{"compound": "Hg7InS6Cl5", "space_group": "P-1", "lab value": "volume = 25.02 Å³/atom (293 K, diffraction)", "method": "HSE06+D3", "cell volume per atom [A^3/atom]": 24.6}
{"compound": "Ba2V4Te3O18", "space_group": "C2/c", "lab value": "volume = 15.09 Å³/atom (293 K, diffraction)", "method": "revTPSS", "cell volume per atom [A^3/atom]": 15.4}
{"compound": "SeO2", "space_group": "P42/mbc", "lab value": "volume = 14.65 Å³/atom (173 K, diffraction)", "method": "optB86b-vdW", "cell volume per atom [A^3/atom]": 14.7}
{"compound": "B20 PdGa", "lab value": "volume = 14.68 Å³/atom (295 K, diffraction)", "method": "optB86b-vdW", "cell volume per atom [A^3/atom]": 14.9}
{"compound": "Mn3B4", "space_group": "Immm", "lab value": "volume = 8.24 Å³/atom (diffraction)", "method": "HSE06+D3", "cell volume per atom [A^3/atom]": 8.1}
{"compound": "orthorhombic chromium monoarsenide", "lab value": "volume = 15.57 Å³/atom (diffraction)", "method": "BEEF-vdW", "cell volume per atom [A^3/atom]": 16.4}
{"compound": "Li2Pd3B", "space_group": "P4332", "lab value": "volume = 12.83 Å³/atom (diffraction)", "method": "vdW-DF-cx", "cell volume per atom [A^3/atom]": 12.9}
{"compound": "CoPt3", "space_group": "Pm-3m", "lab value": "volume = 14.06 Å³/atom (diffraction)", "method": "HSE06+D3", "cell volume per atom [A^3/atom]": 14.1}
{"compound": "tetragonal CsPb2Br5", "method": "vdW-DF3-opt2", "cell volume per atom [A^3/atom]": 33.2}
{"compound": "Heusler Pd2HfIn", "method": "revTPSS", "cell volume per atom [A^3/atom]": 17.2}
{"compound": "Mn3Ta2O8", "space_group": "I41/a", "lab value": "volume = 11.81 Å³/atom (100 K, diffraction)", "method": "DFT (PBE)", "cell volume per atom [A^3/atom]": 12.3}
{"compound": "Na2In2GeS6", "space_group": "Cc", "lab value": "volume = 25.07 Å³/atom (293 K, diffraction)", "method": "MS2", "cell volume per atom [A^3/atom]": 25.6}
{"compound": "Be4B", "space_group": "P4/nmm", "lab value": "volume = 8.00 Å³/atom (diffraction)", "method": "revTPSS", "cell volume per atom [A^3/atom]": 7.8}
{"compound": "B2 RuAl", "space_group": "Pm-3m", "lab value": "volume = 13.39 Å³/atom (diffraction)", "method": "MS2", "cell volume per atom [A^3/atom]": 13.2}
{"compound": "Ba2SmInSe5", "space_group": "Cmc21", "lab value": "volume = 29.67 Å³/atom (153 K, diffraction)", "method": "PBE0", "cell volume per atom [A^3/atom]": 30.7}
{"compound": "C15 GdAl2", "method": "DFT (r2SCAN)", "cell volume per atom [A^3/atom]": 20.4}
{"compound": "ScPd", "space_group": "Pm-3m", "lab value": "volume = 17.69 Å³/atom (diffraction)", "method": "optB86b-vdW", "cell volume per atom [A^3/atom]": 17.7}
{"compound": "cubic BaZrO3", "space_group": "Pm-3m", "lab value": "volume = 14.73 Å³/atom (diffraction)", "method": "hybrid DFT (HSE06)", "cell volume per atom [A^3/atom]": 14.7}
{"compound": "InBr3 (indium tribromide)", "space_group": "C2/m", "lab value": "volume = 30.33 Å³/atom (diffraction)", "method": "SCAN", "cell volume per atom [A^3/atom]": 32.4}
{"compound": "orthorhombic GeS2", "space_group": "Fdd2", "lab value": "volume = 24.82 Å³/atom (diffraction)", "method": "AM05", "remark": "it relaxed far from the starting structure", "cell volume per atom [A^3/atom]": 29.0}
{"compound": "cubic perovskite calcium zirconium trioxide", "lab value": "volume = 12.99 Å³/atom (diffraction)", "method": "MACE-MPA-0 (a learned potential that was trained on PBE), at its own relaxed structure and not DFT's", "cell volume per atom [A^3/atom]": 14.4}
{"compound": "IrS2 (iridium disulphide)", "space_group": "Pnma", "lab value": "volume = 16.54 Å³/atom (diffraction)", "method": "HSE06+D3", "cell volume per atom [A^3/atom]": 16.0}
{"compound": "chalcopyrite silver thioaluminate", "lab value": "volume = 20.80 Å³/atom (diffraction)", "method": "RPBE", "cell volume per atom [A^3/atom]": 22.5}
{"compound": "B1 sodium hydride", "lab value": "volume = 14.53 Å³/atom (diffraction)", "method": "r²SCAN+D3", "cell volume per atom [A^3/atom]": 13.3}